{"compound": "monoclinic Pt4GeSi", "space_group": "C2/m", "system": "Ga atom occupying a Si lattice site, 1 out of 4", "method": "revPBE", "DOS within ~0.4 eV of EF [states/eV per atom]": 0.291}
{"compound": "orthorhombic chromium monoboride", "space_group": "Cmcm", "system": "(001) surface, slab thickness = 21.7 Å", "method": "CHGNet 0.3.0 (machine-learned potential)", "surface energy γ [J/m2]": 2.23}
{"compound": "trigonal TiAsI", "space_group": "P3m1", "method": "rev-vdW-DF2", "unit cell dimension a [Å]": 3.742, "cell parameter along the c axis [Å]": 6.242, "calculated density [g/cm3]": 5.479, "average nearest-neighbor distance [Å]": 2.634, "avg. interlayer spacing [Å]": 6.242}
{"compound": "antifluorite rubidium telluride", "space_group": "Fm-3m", "lab value": "a = 8.49 Å (powder)", "method": "DFT-PBEsol", "unit cell dimension a [Å]": 8.425}
{"compound": "monoclinic Ta2WNb2MoC3N3", "space_group": "Cm", "method": "rev-vdW-DF2", "DOS within ~0.4 eV of EF [states/eV per atom]": 0.299, "mixing energy relative to Ta2WNb3C3N3 and Ta2WMo3C3N3 in the P31m structure [meV per atom]": -16.87}
{"compound": "Ga6Se3TeS2", "system": "two-dimensional (2D) nanosheet", "method": "PW91", "remark": "doubtful: it includes the strain energy of another functional's geometry", "formation energy per atom [eV/atom]": -0.58}
{"compound": "monoclinic YScInN3", "space_group": "C2/m", "method": "DFT (r2SCAN)", "formation energy per atom [eV/atom]": -1.34}
{"compound": "rhombohedral CSi3", "space_group": "R3m", "system": "(11-20) surface, slab thickness = 5.1 Å", "method": "DFT-PBEsol", "surface energy γ [J/m2]": 1.24}
{"compound": "Sc8AlGaN10", "space_group": "P-1", "method": "DFT-PBE", "volume per atom [A^3/atom]": 11.1}
{"compound": "Cs4NaLiCo2F12", "space_group": "R3m", "method": "PBE0", "calculated band-gap energy [eV]": 3.20}
{"compound": "monoclinic LiAg3Br4", "space_group": "C2/m", "system": "(010) surface, slab thickness = 4.1 Å", "method": "DFT-PBE", "surface energy γ [J/m2]": 0.10}
{"compound": "In2SSe2", "space_group": "Cm", "system": "sheet, 1 layer", "method": "PBE+D3(BJ)", "cleaving energy [J/m2]": 0.32}
{"compound": "B20 NiSi", "space_group": "P213", "system": "(001) surface, 8.9 Å film", "method": "DFT-PBEsol", "surface energy γ [J/m2]": 1.08}
{"compound": "rhombohedral HfTiC2", "space_group": "R-3m", "system": "neutral Ti-on-Hf antisite, 28-atom supercell, elemental reference states", "method": "revPBE", "remark": "doubtful: it includes the strain energy of another functional's geometry", "E_form [eV]": -0.18}
{"compound": "ThSiO4", "space_group": "I41/amd", "system": "neutral O vacancy, 36-atom cell, from the pure elements", "method": "r2SCAN+D4", "E_form [eV]": 6.40}
{"compound": "Mo2S3Se", "system": "two-dimensional (2D) nanosheet", "method": "DFT (r2SCAN)", "E_vac − E_VBM [eV]": 5.95}
{"compound": "hexagonal NbWTe4", "space_group": "P-6m2", "system": "I atom occupying a Te lattice site (next to 3 W), 1 out of 16", "method": "DFT (LDA)", "remark": "doubtful: it includes the strain energy of another functional's geometry", "substitution energy E_sub [eV]": 0.12}
{"compound": "sulvanite-type copper tantalum sulfide", "space_group": "P-43m", "lab value": "Cu3TaS4 (P-43m): refractive index = 2.19 (film, at 852 nm, optical interference fringes)", "method": "DFT-PBEsol", "orientationally averaged electronic relative permittivity εr,∞": 6.473, "directionally averaged long-wavelength refractive index": 2.544, "birefringence n∥ − n⊥ relative to the optic axis": 0.000}
{"compound": "SnSiO4", "space_group": "C2221", "system": "(110) surface, 5.1 Å film", "method": "HSE06@PBE", "E_vac − E_VBM [eV]": 9.56}
{"compound": "alpha-alumina", "space_group": "R-3c", "system": "(0001) surface, slab thickness = 6.6 Å", "lab value": "Al2O3 (R-3c): mean surface energy = 1 J/m² (from equilibrium with liquid nickel, sessile drop)", "method": "PBEsol+D3(BJ)", "remark": "doubtful: it includes the strain energy of another functional's geometry", "surface energy γ [J/m2]": 1.99}
{"compound": "wurtzite cadmium telluride", "system": "(11-20) surface, slab thickness = 4.7 Å", "method": "PBE+D3(BJ)", "remark": "doubtful: it includes the strain energy of another functional's geometry", "surface energy γ [J/m2]": 0.37}
{"compound": "α-chromium", "system": "(110) surface, slab thickness = 4.0 Å", "method": "DFT-PBE", "remark": "doubtful", "average nearest-neighbor distance [Å]": 2.294, "slab thickness between the outermost nuclei [Å]": 1.799, "minimum nearest-neighbour distance [Å]": 2.294}
{"compound": "monoclinic Cd2P3Cl", "space_group": "C2/c", "lab value": "a = 7.969, b = 8.984, c = 7.554 Å (on the paper's own axes)", "method": "DFT-PBE", "unit cell dimension a [Å]": 8.104, "b [Å]": 9.141, "cell parameter along the c axis [Å]": 7.657, "calculated density [g/cm3]": 4.207, "average nearest-neighbor distance [Å]": 2.412, "β (conventional cell) [deg]": 100.5}
{"compound": "monoclinic HfZrSSe3", "space_group": "Pm", "method": "SevenNet-l3i5+D3(BJ) (machine-learned potential)", "formation energy per atom [eV/atom]": -1.41}
{"compound": "monoclinic BeZnGe2As2P2", "space_group": "C2", "method": "DFT-PBEsol", "hole effective mass mh* harmonically averaged over directions [m_0]": 0.182, "GH [GPa]": 51.00, "Hill Young's modulus EH [GPa]": 126.0, "frequency of the highest optical mode at Γ in the computed cell [cm-1]": 547.0, "mixing energy relative to ZnGeAsP and BeGeAsP in the I212121 structure [meV per atom]": 8.100, "ν (Hill average)": 0.236}
{"compound": "IrPtSi2", "space_group": "P21/m", "system": "neutral Ir vacancy, 32-atom cell, from the pure elements", "method": "PW91", "remark": "doubtful: it includes the strain energy of another functional's geometry", "E_form [eV]": 2.06}
{"compound": "monoclinic CrAlB3", "space_group": "Cm", "method": "PW91", "DOS within ~0.4 eV of EF [states/eV per atom]": 0.244}
{"compound": "triclinic Ti2NbSnS8", "space_group": "P-1", "method": "DFT (LDA)", "remark": "doubtful", "DOS within ~0.4 eV of EF [states/eV per atom]": 0.338}
{"compound": "monoclinic Hf2VS6", "space_group": "C2/m", "method": "PBE+D3(BJ)", "avg. interlayer spacing [Å]": 5.689}
{"compound": "IrNiGe2", "space_group": "Pmn21", "system": "(100) surface, 7.3 Å film", "method": "revPBE", "electron work function [eV]": 4.34}
{"compound": "monoclinic In4Te2SeS", "space_group": "Cm", "system": "two-dimensional (2D) nanosheet, 1 ML", "method": "r2SCAN+D3(BJ)", "formation energy per atom [eV/atom]": -0.49}
{"compound": "monoclinic GeSi2N4", "space_group": "P2_1/m", "system": "neutral N vacancy (site 1 of 4), 28 atoms/cell", "method": "DFT-PBEsol", "remark": "doubtful", "total spin magnetic moment of the cell [μ_B]": 0.457, "largest on-site spin moment [μ_B]": 0.080}